DFT results

InGaN2 in P3m1, (0001) biaxial strain, ε = +1% by GLLB-SC -> theoretical bandgap 1.05 eV; vs expt.: In0.5Ga0.5N (alloy, wurtzite, P63mc): band gap 1.75 eV (film, 295 K, optical absorption)
Se in P3221, at 4.5 GPa by GGA-PBE (remark: doubtful: the gap is so narrow that the bands may be crossed or inverted) -> theoretical bandgap 0.06 eV; vs expt.: Se (grey (trigonal), P3121) at ambient pressure: band gap 1.8 eV
zinc-blende indium monophosphide in F-43m, -1.5% uniaxial deformation along [110] by GW (G0W0@PBE) -> theoretical bandgap 1.24 eV; vs expt.: unstrained InP (zincblende, F-43m): band gap 1.42 eV (direct)
ZrMoN2 in P-3m1, ordering with P-3m1 symmetry, 8% of pairs unlike by GGA-PBEsol -> theoretical bandgap 0.00 eV